crystal, space group, system, theory, remark, result, lab value
Zr2Co2PSb, R3m, -, PBEsol, -, cell volume per atom 16.6 A^3/atom, -
TaNbSe5, No. 63, -, r2SCAN, -, cell volume per atom 39.4 A^3/atom, -
Ta2VC3, No. 71, +2.4% biaxial strain in the (100) plane, PBE, -, electronic DOS in a window of about ±0.2 eV centered on the Fermi energy 0.446 states/eV per atom, -
fcc Ir, Fm-3m, -, LDA, -, electronic DOS in a window of about ±0.2 eV centered on the Fermi energy 0.960 states/eV per atom; average band velocity magnitude at EF 7.621 10⁵ m/s, -
Fe2PtNi5, No. 47, -, PET-OMat-S (machine-learned potential), -, G_Hill 92.71 GPa; VRH-averaged elastic modulus E 235.7 GPa; VRH Poisson's ratio 0.271; longitudinal wave speed cL in a polycrystal 5.273 km/s; polycrystalline transverse sound velocity 2.954 km/s; Debye temperature ΘD from the average sound velocity 430.9 K, -
ZrSi4Ge5, No. 119, -, PET-OMAD-S (machine-learned potential), -, c11 116.4 GPa; c12 33.22 GPa; c13 61.60 GPa; c33 121.3 GPa; c44 -6.83 GPa, -
Si7C4Ge3, R3m, at 0.5 GPa, GFN1-xTB (tight binding), -, cell volume per atom 16.2 A^3/atom, -
WMoO5, Amm2, -, PBEsol, -, electronic DOS in a window of about ±0.2 eV centered on the Fermi energy 0.300 states/eV per atom, -
CaZrO3, No. 8, -0.8% biaxial strain in the (010) plane, rigid-ion Morse (force field), doubtful: it relaxed to a cell whose proportions differ from the given one's by over 8%, cell volume per atom 13.2 A^3/atom, unstrained CaZrO3 (Pm-3m): volume 12.99 Å³/atom (diffraction)
t-Se, -, +1.6% uniaxial strain along [11-20], optB88-vdW, -, cell volume per atom 27.1 A^3/atom, unstrained Se (P3221): volume 27.10 Å³/atom (diffraction)
Cu2InGaO4, No. 164, -, PBEsol, doubtful, one-third of the trace of the high-frequency dielectric tensor 5.820; orientationally averaged refractive index in the long-wavelength limit 2.412, -
Ni7Si4, No. 187, "+1% biaxial strain in the (0001) plane, other dimensions held", WC, -, electronic DOS in a window of about ±0.4 eV centered on the Fermi energy 0.494 states/eV per atom, -
PbSi4C5, R3m, -, LDA, -, ΔHf 0.25 eV/atom, -
Bi2SbAsSe3Te3, -, "isolated sheet, +2% biaxial strain in its plane", HSE06, doubtful, E_vac − E_CBM 4.91 eV, -
Rh3Ge, Pm-3m, -, PET-OMat-S (machine-learned potential), without LO-TO splitting, highest optical phonon frequency at Γ 221 cm-1, -
CaCd2P2, No. 164, at 3 GPa, r2SCAN, -, computed minimum direct band gap 1.430 eV, "CaCd2P2 (P-3m1) at ambient pressure: band gap 1.58 eV (powder, photoluminescence)"
Ga3Y2Sb5, No. 44, -, PET-MAD-S 1.6 (machine-learned potential), doubtful: it relaxed to a cell whose proportions differ from the given one's by over 8%, cell volume per atom 30.7 A^3/atom, -
fluorite TbO2, No. 225, -, LAK, -, computed band gap 0.74 eV, "optical gap 2.0 eV (for charge transfer from O 2p to Tb 4f, at an unstated temperature, by diffuse reflectance)"
RuSi, No. 225, -, PBEsol, -, cell volume per atom 14.3 A^3/atom, -
MoGePt, No. 107, -, PBEsol, -, cell volume per atom 15.2 A^3/atom, -
CuAu-ordered Ga2AsSb, No. 115, -, PBE, -, ΔHf -0.23 eV/atom, -
BaTiO3, No. 87, "+2% biaxial strain in the (001) plane, other dimensions held", GLLB-SC, -, computed band gap 4.94 eV, "unstrained BaTiO3 (tetragonal, P4mm): band gap 3.3 eV"
Mg2NbO4, Imma, -, PBE, doubtful, electronic DOS in a window of about ±0.4 eV centered on the Fermi energy 0.168 states/eV per atom, -
LaYNi2O6, P4/mmm, -, PBE, -, ΔHf -2.06 eV/atom, -
HfGe2SiO8, No. 35, -, LDA, -, computed minimum direct band gap 2.114 eV, -
t-HfO2, -, -, PBEsol, -, computed band gap 4.64 eV, HfO2 (phase not stated): band gap 5.8 eV
CaSrHf2O6, P4/mmm, -, r2SCAN, doubtful, "mean nearest-neighbour distance 2.207 angstrom; lattice constant a 4.087 angstrom; unit-cell parameter c 8.173 angstrom; ⟨dNN⟩ (Hf site, 6-fold coordination) 2.044 angstrom", -
MoSSe, No. 187, -1.5% uniaxial strain along [11-20], MACE-MPA-0+D3(BJ) (machine-learned potential), -, energy relative to the unstrained structure 3.059 meV/atom; applied uniaxial stress (σ > 0 for tension) -3.487 GPa, -
LiBiO3, No. 167, -, PBEsol, -, ΔHf -1.28 eV/atom, -
Bi2RuVO6, No. 123, at 12 GPa, SevenNet-l3i5 (machine-learned potential), -, cell volume per atom 11.7 A^3/atom, -
K2Au4CdS4, No. 72, +1.5% biaxial strain in the (010) plane, PBE, -, orientationally averaged effective hole mass (harmonic average) 1.583 m_0, -
MoW2S9, No. 65, at 2 GPa, PBE, -, electronic DOS in a window of about ±0.4 eV centered on the Fermi energy 0.637 states/eV per atom, -